DFT results

TlNiGaF6 [P312] | PBEsol+SOC | largest spin moment on one atom 1.663 μB | largest orbital moment on one atom, in size 0.166 μB
CdMn3Se2Te2 [R3m], pressure: 1 GPa | DFT-r2SCAN (remark: not the ground state) | largest spin moment on one atom 4.449 μB
Tl2LiTiCl6 [P-3m1] | DFT-r2SCAN | largest spin moment on one atom 0.852 μB
wolframite-type NiMoO4 | DFT-PBEsol | largest spin moment on one atom 1.456 μB; vs observed: NiMoO4 (C2/m): ordered moment = 1.62 μB (for Ni, 1.5 K, neutron powder diffraction)
C8H12Cl4N4O2V2 [P-1], pressure: 2 GPa | rVV10 | largest spin moment on one atom 0.670 μB
EuHCl [P4/nmm], -1% uniaxial strain along [110] | MVS | largest spin moment on one atom 6.624 μB
LuNiF5 [C2/c] | DFT-HSE06 | largest spin moment on one atom 1.805 μB
BaMnAs2O8 [C2/m] | MGGAC | largest spin moment on one atom 2.794 μB
CrPt2In [P4/mmm], -2.4% biaxial strain parallel to (001) | DFT-PBEsol | largest spin moment on one atom 3.413 μB | energy relative to the unstrained cell 14.05 meV/atom | mean in-plane stress, positive in tension -6.030 GPa
Sc2CoCrO6 [R-3] | BEEF-vdW | largest spin moment on one atom 2.677 μB
Rb4MoS4 [P-43m], applied [110]–[001] shear of +3.6% | WC | largest spin moment on one atom 1.415 μB
Gd2MoO6 [I-42m] | DFT-r2SCAN | largest spin moment on one atom 6.754 μB